Calculated properties

CsRb2P (Fm-3m) by SG4 (remark: without LO-TO splitting) => maximum zone-center phonon frequency (no LO-TO splitting) 106 1/cm
TaMoPt2Al4 (Pmmm) by PET-OMAD-S (machine-learned potential) => frequency of the lowest Γ-point optical mode (negative values denote imaginary frequencies) 86.24 1/cm
2H-YCuO2 (P63/mmc) by hybrid DFT (HSE06) => formation enthalpy -2.59 eV atom⁻¹
Mg5Se4Te (R3m) by vdW-DF-cx => mean atomic volume 27.8 Å3/atom
ordered Sc₀.₇₅Ga₀.₂₅N (No. 139), under 7.5 GPa pressure by DFT (PBEsol) => frequency of the lowest Γ-point optical mode (negative values denote imaginary frequencies) 137.0 1/cm
Li₅CuO₄ (No. 12), (100) in-plane biaxial strain of -1.5% by hybrid DFT (HSE06) (remark: without LO-TO splitting) => maximum zone-center phonon frequency (no LO-TO splitting) 664 1/cm
VB4 (Immm) by DFT (r2SCAN) (remark: without LO-TO splitting) => maximum zone-center phonon frequency (no LO-TO splitting) 876 1/cm
ordered Mg₀.₂₅Hg₀.₂₅Zn₀.₅Te (No. 121) by DFT (r2SCAN) => density 5.713 g/cm3, average nearest-neighbor distance 2.701 angstrom, cell parameter a 6.276 angstrom, unit-cell parameter c 12.78 angstrom, average nearest-neighbor distance around Te (CN = 4) 2.736 angstrom
TaNb₂Mo₃Al₂ (No. 5) by SevenNet-l3i5 (machine-learned potential) => formation enthalpy -0.24 eV atom⁻¹
Au₄Al (No. 87) by vdW-DF-cx (remark: doubtful: it includes the strain energy of another functional's geometry) => formation enthalpy -0.21 eV atom⁻¹
Al₄CSO₃ (No. 36) by DFT (PBEsol) => mean electronic dielectric constant ε∞ 4.125, direction-averaged n(0) 2.031
hexagonal diamond Si (No. 194), (101̄0) in-plane biaxial strain of -3% by GFN1-xTB (tight binding) (remark: doubtful: so small a gap may close between the k-points) => calculated band gap Eg 0.03 eV [measured: unstrained Si (4-layer polytype, P63/mmc): band gap 1.2 eV (optical transmission)]
L21 TaCo₂Al, (001) biaxial strain, ε∥ = -2.25%, ε⊥ = 0 by DFT (PBEsol) (remark: without LO-TO splitting) => maximum zone-center phonon frequency (no LO-TO splitting) 353 1/cm
NbMoN (No. 157) by TM => density of states within about 0.2 eV of the Fermi energy 0.627 states/eV per atom
HfPd3Zn2 (P4/mmm) by optB86b-vdW+SOC => density of states within about 0.4 eV of the Fermi energy 0.453 states/eV per atom
Au₅Cu (No. 123) by PET-MAD-S 1.6 (machine-learned potential) => mean atomic volume 16.8 Å3/atom
FeTaO4 (F222) by r²SCAN-L => max. atomic spin moment ms 3.813 μ_B [measured: FeTaO4 (P42/mnm): ordered moment 2.96 μB (for Fe, 77 K)]
Ti₂Pd (No. 129) by DFT (PBEsol) => formation enthalpy -0.33 eV atom⁻¹
Cd₄HgZnTe₆ (No. 156) by RS-DDH => calculated band gap Eg 1.01 eV
AgInC₄N₄ (No. 215) by PET-OMat-S (machine-learned potential) => elastic stiffness constant C11 32.85 GPa, elastic stiffness constant C12 34.21 GPa, elastic stiffness constant C44 3.43 GPa
A15 V₃As (No. 223) by DFT (r2SCAN) => mean atomic volume 13.0 Å3/atom
Hf4RhIn (P4/mmm) by DFT (r2SCAN) => formation enthalpy -0.44 eV atom⁻¹
Ru₂CoCu (No. 166) by DFT (r2SCAN) => mean atomic volume 12.6 Å3/atom
Sn3SeS5 (P3m1) by r²SCAN+D3(BJ) => mean atomic volume 23.5 Å3/atom
ordered AlP₀.₂₅As₀.₇₅ (No. 115) by DFT (PBEsol) => mean atomic volume 22.3 Å3/atom
CoPS (No. 31), -1% uniaxial strain parallel to [100] by PET-OMat-S (machine-learned potential) => mean atomic volume 13.5 Å3/atom
VHf₂NbC₄ (No. 65) by hybrid DFT (HSE06) => formation enthalpy -0.73 eV atom⁻¹
ordered K₀.₅Na₀.₅C (No. 59) by DFT-LDA => mean electronic dielectric constant ε∞ 2.760, direction-averaged n(0) 1.661
NaLiCuPS4 (I-4) by WC (remark: doubtful: it relaxed to a cell whose proportions differ from the given one's by over 8%) => electron band mass 1.11 mₑ
Ca2Ta2O7 (P-1) by DFT (PBEsol) => formation enthalpy -3.02 eV atom⁻¹
Pb3WO6 (C2/m) by hybrid DFT (HSE06) => average nearest-neighbor distance around Pb (CN = 5) 2.556 angstrom
KPtO₆I (No. 149), (112̄0) in-plane biaxial strain of +0.75% by hybrid DFT (HSE06) => calculated band gap Eg 3.86 eV